Computed values

Sn3GeO4 (Cm) was studied in r2SCAN (remark: doubtful: it includes the strain energy of another functional's geometry), where its formation enthalpy equals -1.18 eV per atom. Within PBEsol, 4H-silicon carbide ([0001] axis strained uniaxially by -1.6%) is found to have a frequency of the lowest Γ-point optical mode (negative values denote imaginary frequencies) of 188.5 cm⁻¹ and a mean electronic dielectric constant ε_∞ of 7.175. In the lab, unstrained SiC (4-layer polytype, P63mc) shows an electronic permittivity of 6.56 (in the basal plane, long-wavelength limit of Cauchy fit to measured indices). Within EAM (force field), TaWCo3Cu (R3m) is found to have an average volume per atom of 13.0 Å³ per atom. ordered Ge0.2Si0.8 (R-3m) was studied in PBEsol, where its average volume per atom equals 20.5 Å³ per atom. Within LDA, ordered CsSnBr1.5I1.5 (Pmmm) (-1.5% (001) biaxial strain) (remark: doubtful) is found to have a strain energy of 3.772 meV atom⁻¹. Within r2SCAN, SrPbZr2O6 (Pmm2) is found to have a calculated min. direct gap of 3.836 eV. Within PET-MAD-S 1.6 (machine-learned potential), Pb3GeSi6 (R3m) is found to have a bulk modulus of 60 GPa. Within r2SCAN, Bi2O2Te (bismuth oxytelluride) (I4/mmm) is found to have an average volume per atom of 20.4 Å³ per atom. Within PBE, Tm2Cr5Ni12 (R-3m) is found to have a length of lattice vector a of 8.242 Å and a lattice parameter c of 12.22 Å. PdSi (Pmmn) was studied in r2SCAN, where its density of states N(E) averaged over approximately E_F ± 0.2 eV equals 0.227 states/eV per atom, its average Fermi velocity equals 7.703 10⁵ m/s, its polycrystalline shear modulus in the Voigt-Reuss-Hill approximation equals 59.31 GPa, its Hill Young's modulus E_H equals 158.9 GPa, its Voigt-Reuss-Hill Poisson ratio ν_VRH equals 0.340 and its polycrystalline longitudinal sound velocity equals 5.576 km/s. Co7Si4 (P-6m2) (spins alternating (11-20) planes) was studied in LDA, where its net spin moment equals 0.00 μB per atom. A sheet of Sn3GeSSe7 (+1% biaxial strain in its plane) was studied in PBEsol (remark: doubtful), where its m_e* equals 0.35 m₀. Within PBE, Ti3Ta3Al2C4 (P-3m1) (remark: doubtful: it includes the strain energy of another functional's geometry) is found to have a formation enthalpy of -0.78 eV per atom. Fe4CoMn2Ni (R3m) was studied in LDA, where its average volume per atom equals 10.3 Å³ per atom. Within vdW-DF2, ordered W0.5Mo0.5S1.75Se0.25 (Pm) is found to have a hole effective mass (harmonic mean over directions) of 0.777 m₀. TaTiS4 (P-6m2) was studied in PBE (remark: doubtful: it includes the strain energy of another functional's geometry), where its formation enthalpy equals -1.17 eV per atom. Within PBE, ferroelectric lithium niobate ([1-100] axis strained uniaxially by +0.5%) is found to have a length of lattice vector a of 5.203 Å, a lattice parameter c of 13.99 Å, a calculated density of 4.506 g cm⁻³, an average nearest-neighbor distance of 1.924 Å, a shortest O nearest-neighbour distance of 1.881 Å and a longest O bond length in the first coordination shell of 2.274 Å. In the lab, unstrained LiNbO3 (R3c) shows a = 5.147, c = 13.856 Å (stoichiometric, hexagonal axes). In the lab, unstrained LiNbO3 (trigonal 3m, R3c) shows a density of 4.64 g/cm³ (single crystal). Cs2ZrI6 (Fm-3m) (+0.8% biaxial strain in the (001) plane) was studied in PBEsol, where its calculated density equals 4.817 g cm⁻³, its average nearest-neighbor distance equals 3.119 Å, its shortest I nearest-neighbour distance equals 2.842 Å, its longest I bond length in the first coordination shell equals 2.850 Å and its (001) out-of-plane strain equals -0.822 %. Within r2SCAN, CPb9 (I-4) is found to have a formation enthalpy of 0.36 eV per atom. Within PBEsol, ordered Sn0.5Si0.5O2 (P2) (-1.2% (100) biaxial strain) (remark: doubtful) is found to have a hole effective mass (harmonic mean over directions) of 6.099 m₀. Within LDA, a 2D form of C (carbon) (isotropic in-plane strain of +1.2%) (remark: doubtful) is found to have an electron work function of 4.68 eV. Within r²SCAN+D4, ordered AlAs0.75Sb0.25 (Cm) is found to have a calculated band gap of 1.56 eV. Within PBEsol, a 2D form of HfZrTaSe6 (isotropic in-plane strain of +1.5%) is found to have a density of states N(E) averaged over approximately E_F ± 0.2 eV of 0.334 states/eV per atom, a strain energy of 4.701 meV atom⁻¹ and a mean in-plane 2D stress (positive = tensile) of 1.261 N/m. Ta6NbC7 (Immm) (+2% biaxial strain in the (010) plane) was studied in PET-OMat-S (machine-learned potential), where its average volume per atom equals 11.6 Å³ per atom.